HfTe3O8 (Ia-3): theory against experiment

Volume. Calculations give 15.59 Å³/atom with PBE0, 15.25 Å³/atom with r2SCAN meta-GGA and 15.62 Å³/atom with HSE06 hybrid DFT. Measurements give 14.99 Å³/atom (diffraction).